## orthorhombic IrNiGe2 (Pmn2_1, no. 31), (100) slab, 5.4 Å thick layer
DFT (r2SCAN) results
density of states within about 0.2 eV of the Fermi level: 0.471 states/eV per atom

## cubic titanium (Fm-3m, no. 225), substitutional zinc impurity (Zn_{Ti}), 1 out of 27
DFT (PBE) results
lattice constant a: 4.097 Å
mean distance from the doped site to its 12 nearest neighbours: 2.915 Å
change in volume per atom: -0.556 %

## SnSSe (I41md), neutral Se interstitial, 24-atom cell, from the pure elements
DFT (LDA) results
defect formation energy: 1.2 eV

## monoclinic Nb2W2MoS10 (Cm, no. 8)
r²SCAN+D3(BJ) results
energy of formation: -1.1 eV/atom

## WSSe, 2D sheet
RPBE results
remark: doubtful
electron affinity: 3.1 eV

## orthorhombic InGa3As2Sb2 (Amm2, no. 38), neutral antimony on the arsenic site (Sb_{As}), 32-atom cell, chemical potentials of the pure elements
DFT (PBEsol) results
remark: doubtful: it includes the strain energy of another functional's geometry
defect formation energy: 0.1 eV

## Hf2CN (C2/m), (010) surface, 8.1 Å film
DFT (PBE) results
surface energy: 3.2 J/m2

## MoGeSi (I4mm), neutral Ge-on-Si antisite, 27-atom cell
DFT (PBE) results
mean outward shift of the defect site's first shell of neighbours: 0.021 Å
largest shift of a host atom: 0.028 Å

## orthorhombic Cs2Au2I5Br (Fmm2, no. 42)
PBE+D3(BJ) results
mean electron mass: 0.24 m_e

## Ga3Al2N5 (I-4m2)
hybrid DFT (HSE06) results
calculated widest gap near the Fermi level: 3.911 eV
calculated gap between filled and empty levels: 3.911 eV
observed: Al0.4Ga0.6N (alloy, wurtzite, P63mc): band gap = 4.22 eV (film, 295 K, optical transmission)

## rhombohedral ordered W0.75Mo0.25 (R-3m, no. 166), (0001) slab, 3.7 Å thick layer
DFT (PBE) results
mean distance to the nearest neighbour: 2.475 Å
distance between the film's outermost nuclei: 2.269 Å
shortest distance between two atoms: 2.249 Å

## HfSnO4 (P21/m), (010) surface, 6.9 Å film
HSE06@PBE results
ionization energy: 8.1 eV

## orthorhombic CaSn (Cmcm, no. 63), (010) slab, 16.9 Å thick layer
DFT (LDA) results
work function: 2.8 eV

## Cr3Mo3Si2 (R32)
DFT (r2SCAN) results
remark: doubtful: it includes the strain energy of another functional's geometry
energy of formation: -0.2 eV/atom

## AlInN2 (P-4m2)
PET-OMat-S (machine-learned potential) results
elastic Debye temperature: 544.0 K

## SnSiO4 (Cmmm)
DFT (LDA) results
calculated band gap: 1.7 eV